First-principles data

Compound  Symmetry  Case  expt.  Theory  Atomic volume [A^3/atom]
GaP  -  -  volume 20.24 Å³/atom (diffraction)  SevenNet-0 (machine-learned potential)  20.9
FeSeS  P21212, #18  superlattice with 2/2 periodicity  -  PET-OMat-S (machine-learned potential)  15.2
TaGa3  I4/mmm, #139  -  volume 16.05 Å³/atom (diffraction)  DFT-PBE  16.1
B6O  R-3m  -  volume 7.34 Å³/atom (diffraction)  DFT-PBEsol  7.3